Calculated properties

formula, space group, case, expt., functional, mean atomic volume [Å^3/atom]
AlB2-type WB2, P6/mmm, -, volume = 8.03 Å³/atom (diffraction), DFT (r2SCAN), 8.8
Ga3P2As, Imm2, -, -, PET-OMat-S (machine-learned potential), 21.8
hexagonal InN, -, "(0001) biaxial strain, ε = +2%", unstrained InN (P63mc): volume = 15.39 Å³/atom (diffraction), DFT (r2SCAN), 16.0
CrAuTe2, P-3m1, "(11-20) biaxial strain, ε = -2%", -, DFT-PBE, 23.5